Calculated properties

compound  symmetry  system  theory  remark  calculated minimum direct band gap [eV]  experimental value
SiO2(110)  No. 20  12.9 Å thin film  GGA-PBEsol  -  2.383  bulk SiO2 (P42/mnm): optical gap = 8.75 eV (single crystal, 290 K, optical absorption threshold)
trigonal Te(0001)  -  11.9 Å thin film  HSE06 hybrid DFT  doubtful  0.931  bulk Te (P3121): band gap = 0.33 eV (298 K)
Sn2GeSe6  No. 148  2D slab, 2 monolayers  PBE+D3(BJ)  -  0.547  -
CaMgO4  P21/c  -  DFT-LDA  -  3.483  -